DFT results

According to MACE-MPA-0 (machine-learned potential), AlNbRu2 in #123 has a Voigt–Reuss–Hill shear modulus of 117.9 GPa, a Young's modulus (Voigt–Reuss–Hill average) of 307.6 GPa, a stiffness matrix element C11 of 428.3 GPa, a stiffness matrix element C12 of 173.6 GPa, a stiffness matrix element C13 of 179.3 GPa and a stiffness matrix element C33 of 438.0 GPa. At the PBEsol level, zinc-blende ZnS shows a Voigt–Reuss–Hill shear modulus of 34.53 GPa, a Young's modulus (Voigt–Reuss–Hill average) of 90.45 GPa, a stiffness matrix element C11 of 106.8 GPa, a stiffness matrix element C12 of 65.44 GPa, a stiffness matrix element C44 of 48.65 GPa and a Poisson's ratio (Hill) of 0.310. Experiment gives it a shear modulus of 31.5 GPa (sphalerite, 298 K, isotropic average), a Young's modulus of 74.5 GPa (zinc blende), a C11 of 108 GPa (cubic, single crystal, 298 K), a C12 of 65.3 GPa (zincblende, 300 K), a C44 of 44.3 GPa (zincblende, single crystal, 298 K) and a Poisson's ratio of 0.29 (sphalerite, CVD material). At the LDA level, CaCN2 in #166 shows a Voigt–Reuss–Hill shear modulus of 13.05 GPa, a Young's modulus (Voigt–Reuss–Hill average) of 37.20 GPa, a stiffness matrix element C11 of 109.9 GPa, a stiffness matrix element C12 of 44.72 GPa and a stiffness matrix element C13 of 65.48 GPa. According to PBEsol, B1 CsBr has a Voigt–Reuss–Hill shear modulus of 5.67 GPa, a Young's modulus (Voigt–Reuss–Hill average) of 14.78 GPa, a stiffness matrix element C11 of 29.92 GPa, a stiffness matrix element C12 of 3.95 GPa, a stiffness matrix element C44 of 3.00 GPa and a highest Gamma-point phonon wavenumber of the calculated cell of 75.43 cm^-1. Experimentally, CsBr (CsCl structure, Pm-3m) has a shear modulus of 8.81 GPa (300 K, Hill average of single-crystal constants, ultrasonic pulse). Experimentally, CsBr (Pm-3m) has a Young's modulus of 22.7 GPa (polycrystal, 260 K, Hill average computed from single-crystal elastic constants). According to PBEsol, ScGaN2 in R-3m has a Voigt–Reuss–Hill shear modulus of 103.9 GPa, a Young's modulus (Voigt–Reuss–Hill average) of 269.2 GPa, a stiffness matrix element C11 of 426.9 GPa, a stiffness matrix element C12 of 138.2 GPa and a stiffness matrix element C13 of 103.8 GPa. At the PET-OMAD-S (machine-learned potential) level, PtAl3 in #187 shows a Voigt–Reuss–Hill shear modulus of 26.13 GPa, a Young's modulus (Voigt–Reuss–Hill average) of 72.41 GPa, a stiffness matrix element C11 of 119.0 GPa, a stiffness matrix element C12 of 92.96 GPa, a stiffness matrix element C13 of 81.75 GPa and a stiffness matrix element C33 of 223.9 GPa. According to PET-OMAD-S (machine-learned potential), AlB2-type ZrB2 has a Voigt–Reuss–Hill shear modulus of 201.2 GPa, a Young's modulus (Voigt–Reuss–Hill average) of 463.1 GPa, a stiffness matrix element C11 of 512.5 GPa, a stiffness matrix element C12 of 48.82 GPa, a stiffness matrix element C13 of 129.3 GPa and a stiffness matrix element C33 of 356.6 GPa. When it is measured, the shear modulus is 225 GPa (ceramic), the Young's modulus is 500 GPa (ceramic, 298 K), the C11 is 567.8 GPa (single crystal, 300 K), the C12 is 56.9 GPa (single crystal, 300 K), the C13 is 121 GPa (hexagonal) and the C33 is 436 GPa (single crystal, 300 K, rectangular parallelepiped resonance). At the MACE-MPA-0 (machine-learned potential) level, ScSe in Fm-3m (on the lattice of ScS) shows a Voigt–Reuss–Hill shear modulus of 68.34 GPa, a Young's modulus (Voigt–Reuss–Hill average) of 179.9 GPa, a stiffness matrix element C11 of 390.1 GPa, a stiffness matrix element C12 of 49.32 GPa, a stiffness matrix element C44 of 33.01 GPa and a Poisson's ratio (Hill) of 0.316. At the PET-OMAD-S (machine-learned potential) level, rock-salt CsH in #225 shows a Voigt–Reuss–Hill shear modulus of 6.62 GPa, a Young's modulus (Voigt–Reuss–Hill average) of 16.06 GPa, a stiffness matrix element C11 of 24.29 GPa, a stiffness matrix element C12 of 1.84 GPa, a stiffness matrix element C44 of 4.58 GPa and a highest Gamma-point phonon wavenumber of the calculated cell of 518.3 cm^-1. At the PET-OMat-S (machine-learned potential) level, TiRu2Cu in #123 shows a Voigt–Reuss–Hill shear modulus of 83.56 GPa, a Young's modulus (Voigt–Reuss–Hill average) of 220.7 GPa, a stiffness matrix element C11 of 336.7 GPa, a stiffness matrix element C12 of 104.8 GPa, a stiffness matrix element C13 of 177.8 GPa and a stiffness matrix element C33 of 250.2 GPa. At the SevenNet-0 (machine-learned potential) level, TiHfCN in P4/mmm shows a Voigt–Reuss–Hill shear modulus of 144.9 GPa, a Young's modulus (Voigt–Reuss–Hill average) of 368.8 GPa, a stiffness matrix element C11 of 511.9 GPa, a stiffness matrix element C12 of 276.5 GPa, a stiffness matrix element C13 of 101.2 GPa and a stiffness matrix element C33 of 483.8 GPa. At the PBEsol level, InGaN2 in P3m1 shows a Voigt–Reuss–Hill shear modulus of 71.31 GPa, a Young's modulus (Voigt–Reuss–Hill average) of 185.6 GPa, a stiffness matrix element C11 of 251.3 GPa, a stiffness matrix element C12 of 108.4 GPa and a stiffness matrix element C13 of 94.03 GPa. According to PET-OMAD-S (machine-learned potential), LuAsO4 in #141 has a Voigt–Reuss–Hill shear modulus of 55.23 GPa, a Young's modulus (Voigt–Reuss–Hill average) of 143.3 GPa, a stiffness matrix element C11 of 187.4 GPa, a stiffness matrix element C12 of 54.12 GPa, a stiffness matrix element C13 of 76.37 GPa and a stiffness matrix element C33 of 311.9 GPa. According to PET-OMAD-S (machine-learned potential), Zr2HfCN2 in #139 has a Voigt–Reuss–Hill shear modulus of 147.4 GPa, a Young's modulus (Voigt–Reuss–Hill average) of 366.3 GPa, a stiffness matrix element C11 of 429.1 GPa, a stiffness matrix element C12 of 191.4 GPa, a stiffness matrix element C13 of 97.60 GPa and a stiffness matrix element C33 of 502.2 GPa. At the PBEsol level, InGa3As4 in #115 shows a Voigt–Reuss–Hill shear modulus of 36.81 GPa, a Young's modulus (Voigt–Reuss–Hill average) of 92.74 GPa, a stiffness matrix element C11 of 119.5 GPa, a stiffness matrix element C12 of 26.23 GPa, a stiffness matrix element C13 of 47.13 GPa and a stiffness matrix element C33 of 99.01 GPa. According to PET-OMAD-S (machine-learned potential), A15 V3Sn has a Voigt–Reuss–Hill shear modulus of 41.82 GPa, a Young's modulus (Voigt–Reuss–Hill average) of 115.6 GPa, a stiffness matrix element C11 of 240.3 GPa, a stiffness matrix element C12 of 125.6 GPa, a stiffness matrix element C44 of 33.78 GPa and a Poisson's ratio (Hill) of 0.382. According to PBEsol, antifluorite Na2S has a Voigt–Reuss–Hill shear modulus of 18.32 GPa, a Young's modulus (Voigt–Reuss–Hill average) of 45.51 GPa, a stiffness matrix element C11 of 55.26 GPa, a stiffness matrix element C12 of 16.55 GPa and a stiffness matrix element C44 of 17.66 GPa. When it is measured, the C11 is 81.4 GPa (antifluorite), the C12 is 33.4 GPa (antifluorite) and the C44 is 21.3 GPa (antifluorite). According to PET-OMAD-S (machine-learned potential), Na3Sc2InS6 in C2/m has a Voigt–Reuss–Hill shear modulus of 31.52 GPa, a Young's modulus (Voigt–Reuss–Hill average) of 78.40 GPa, a highest Gamma-point phonon wavenumber of the calculated cell of 320.7 cm^-1, a mixing energy relative to NaInS2 and NaScS2 in the R-3m structure of 18.32 meV/atom, a Poisson's ratio (Hill) of 0.244 and an isotropic aggregate VP of 5.381 km/s. According to PET-OMAD-S (machine-learned potential), Ni3O2 in #166 has a Voigt–Reuss–Hill shear modulus of 20.23 GPa, a Young's modulus (Voigt–Reuss–Hill average) of 57.24 GPa, a Poisson's ratio (Hill) of 0.415, an isotropic aggregate VP of 4.672 km/s, a polycrystalline transverse sound velocity of 1.782 km/s and a Debye temperature from elastic wave velocities of 271.9 K. At the PET-OMAD-S (machine-learned potential) level, TiAl3-type InPd3 in #139 shows a Voigt–Reuss–Hill shear modulus of 49.78 GPa, a Young's modulus (Voigt–Reuss–Hill average) of 135.4 GPa, a stiffness matrix element C11 of 210.7 GPa, a stiffness matrix element C12 of 113.4 GPa, a stiffness matrix element C13 of 151.8 GPa and a stiffness matrix element C33 of 197.3 GPa. At the PBEsol level, SnZrSe4 in #82 shows a Voigt–Reuss–Hill shear modulus of 6.35 GPa, a Young's modulus (Voigt–Reuss–Hill average) of 16.49 GPa, a stiffness matrix element C11 of 18.08 GPa, a stiffness matrix element C12 of 7.09 GPa and a stiffness matrix element C13 of 14.42 GPa. According to PBEsol, Zn2SeTe in #115 (-2.4% (001) biaxial strain) has a Voigt–Reuss–Hill shear modulus of 25.65 GPa, a Young's modulus (Voigt–Reuss–Hill average) of 67.79 GPa, a stiffness matrix element C11 of 107.3 GPa, a stiffness matrix element C12 of 31.12 GPa and a stiffness matrix element C13 of 50.37 GPa. According to PET-OMAD-S (machine-learned potential), CaH2 in #225 has a Voigt–Reuss–Hill shear modulus of 32.99 GPa, a Young's modulus (Voigt–Reuss–Hill average) of 79.92 GPa, a stiffness matrix element C11 of 92.08 GPa, a stiffness matrix element C12 of 23.12 GPa, a stiffness matrix element C44 of 32.04 GPa and a Poisson's ratio (Hill) of 0.211. According to PBEsol, Li2O in #225 has a Voigt–Reuss–Hill shear modulus of 71.05 GPa, a Young's modulus (Voigt–Reuss–Hill average) of 166.0 GPa, a stiffness matrix element C11 of 209.3 GPa, a stiffness matrix element C12 of 20.34 GPa and a stiffness matrix element C44 of 58.63 GPa. In experiments on it, the Young's modulus is 140 GPa (ceramic), the C11 is 216 GPa, the C12 is 21.5 GPa (300 K, inelastic neutron scattering) and the C44 is 59 GPa (300 K, inelastic neutron scattering). According to PET-OMAD-S (machine-learned potential), HfZr2NbN4 in #187 has a Voigt–Reuss–Hill shear modulus of 141.7 GPa, a Young's modulus (Voigt–Reuss–Hill average) of 357.4 GPa, a stiffness matrix element C11 of 446.4 GPa, a stiffness matrix element C12 of 154.7 GPa, a stiffness matrix element C13 of 147.1 GPa and a stiffness matrix element C33 of 452.6 GPa. At the PET-OMAD-S (machine-learned potential) level, O3-NaRhO2 in #166 shows a Voigt–Reuss–Hill shear modulus of 66.95 GPa, a Young's modulus (Voigt–Reuss–Hill average) of 170.3 GPa, a stiffness matrix element C11 of 271.2 GPa, a stiffness matrix element C12 of 98.24 GPa, a stiffness matrix element C13 of 71.03 GPa and a stiffness matrix element C33 of 152.1 GPa. At the PBEsol level, zinc-blende CdSe in F-43m (+1.6% biaxial strain in the (001) plane) shows a Voigt–Reuss–Hill shear modulus of 15.49 GPa, a Young's modulus (Voigt–Reuss–Hill average) of 42.12 GPa, a total energy per atom referenced to zero strain of 1.818 meV/atom, an average in-plane normal stress (+ tensile, − compressive) of 0.686 GPa and a Poisson's ratio (Hill) of 0.360. Experiment gives CdSe (F-43m) a Young's modulus of 53 GPa (film, on GaSb (211)B substrate, nanoindentation). Experiment gives unstrained CdSe (P63mc) a shear modulus of 15.3 GPa and a Poisson's ratio of 0.37. At the LDA level, Mg2Si in Fm-3m shows a Voigt–Reuss–Hill shear modulus of 47.52 GPa, a Young's modulus (Voigt–Reuss–Hill average) of 112.5 GPa, a stiffness matrix element C11 of 122.6 GPa, a stiffness matrix element C12 of 27.76 GPa, a stiffness matrix element C44 of 47.57 GPa and a Poisson's ratio (Hill) of 0.184. Measurements on Mg2Si (Fm-3m) find a shear modulus of 47.6 GPa (single crystal, isotropic average of measured single-crystal elastic constants), a Young's modulus of 120 GPa (antifluorite), a C11 of 121 GPa, a C12 of 22 GPa, a C44 of 46.4 GPa (300 K) and a Poisson's ratio of 0.18. According to PBEsol, Ga4SbP3 in P-43m has a Voigt–Reuss–Hill shear modulus of 45.20 GPa, a Young's modulus (Voigt–Reuss–Hill average) of 112.5 GPa, a highest Gamma-point phonon wavenumber of the calculated cell of 335.4 cm^-1, a mixing energy relative to GaSb and GaP in the F-43m structure of 60.42 meV/atom, a Poisson's ratio (Hill) of 0.245 and a Vickers hardness HV from an empirical formula of 6.826 GPa. At the PET-OMAD-S (machine-learned potential) level, TaAl2B6 in #166 shows a Voigt–Reuss–Hill shear modulus of 140.1 GPa, a Young's modulus (Voigt–Reuss–Hill average) of 345.2 GPa, a highest Gamma-point phonon wavenumber of the calculated cell of 967.0 cm^-1, a Poisson's ratio (Hill) of 0.232, an isotropic aggregate VP of 7.966 km/s and a polycrystalline transverse sound velocity of 4.705 km/s. At the PBEsol level, antifluorite Rb2Se (-1.2% (001) biaxial strain) shows a Voigt–Reuss–Hill shear modulus of 7.06 GPa, a Young's modulus (Voigt–Reuss–Hill average) of 18.55 GPa, a total energy per atom referenced to zero strain of 1.145 meV/atom, an average in-plane normal stress (+ tensile, − compressive) of -0.359 GPa and a Poisson's ratio (Hill) of 0.313. At the PET-OMat-S (machine-learned potential) level, ScGa2AlN4 in P-42m shows a Voigt–Reuss–Hill shear modulus of 76.23 GPa, a Young's modulus (Voigt–Reuss–Hill average) of 197.3 GPa, a stiffness matrix element C11 of 228.1 GPa, a stiffness matrix element C12 of 128.6 GPa, a stiffness matrix element C13 of 125.2 GPa and a stiffness matrix element C33 of 224.0 GPa.